With DFT (PBE), we obtain for MoAl2 [I4_1/amd, tetragonal] a volume of 15.2 Å^3/atom.

Calculations on Ba2HfPbO6 [P4/mmm] (+1% biaxial strain in the (001) plane) with PET-MAD-S 1.6+D3(BJ) (machine-learned potential) yield a volume of 15.3 Å^3/atom.

Calculations on Ta2Mo4CN5 [P3m1, trigonal] with MACE-MPA-0 (machine-learned potential) yield a volume of 10.5 Å^3/atom.

Calculations on LiTi2Cr6O13 [R-3, rhombohedral] with PBE+U yield a volume of 11.3 Å^3/atom.

With GFN1-xTB (tight binding), we obtain for Ga2PAs [P3m1, trigonal] a volume of 23.2 Å^3/atom.

Calculations on Mg6PAs3 [R-3m, rhombohedral] with DFT-LDA yield a volume of 22.7 Å^3/atom.

Calculations on InGa3AlP5 [R3m, rhombohedral] (biaxial ε∥ = +1.5%, (0001) plane) with DFT (PBEsol) yield a volume of 21.7 Å^3/atom.

With DFT (PBE), we obtain for PtNiGeSi [P21/m] (+3% uniaxial strain along [100]) a volume of 14.8 Å^3/atom.

With MACE-MPA-0 (machine-learned potential), we obtain for Ti2CoNiSi2 [Amm2, orthorhombic] a volume of 13.1 Å^3/atom.

Calculations on Ni2AsBi [P-6m2] (-1.5% biaxial strain in the (0001) plane) with PET-MAD-S 1.6 (machine-learned potential) yield a volume of 16.5 Å^3/atom.

With SevenNet-l3i5 (machine-learned potential), we obtain for SnGeSiN4 [Pm, monoclinic] (biaxial ε∥ = -1%, (100) plane) a volume of 13.1 Å^3/atom.

In experiments on unstrained TiFe2 (P63/mmc), the volume is 13.00 Å³/atom (diffraction). With PET-OMat-S (machine-learned potential), we obtain for C14 Laves phase TiFe2 [P6_3/mmc, hexagonal] (biaxial ε∥ = -2.4%, (0001) plane) a volume of 12.2 Å^3/atom.

With WC, we obtain for AuBi3 [P4/mmm, tetragonal] a volume of 30.6 Å^3/atom.

In experiments on PbZrO3 (Pbam), the volume is 14.27 Å³/atom (100 K, diffraction). With DFT (PBEsol), we obtain for cubic PbZrO3 [Pm-3m] a volume of 14.2 Å^3/atom.

Calculations on BaPtIn [P-6m2, hexagonal] with DFT (PBE) yield a volume of 30.4 Å^3/atom.

With RPBE, we obtain for CoNiGe2Si2 [R-3m, rhombohedral] a volume of 14.7 Å^3/atom.